First-principles data

## HfO2 in P-3m1
DFT-LDA results
average volume per atom: 13.3 Å3/atom
measured: HfO2 (P21/c): volume = 11.53 Å³/atom (diffraction)

## Mo3 Te8 W1 in Pm
rev-vdW-DF2 results
DOS within ~0.4 eV of EF: 0.348 states/eV per atom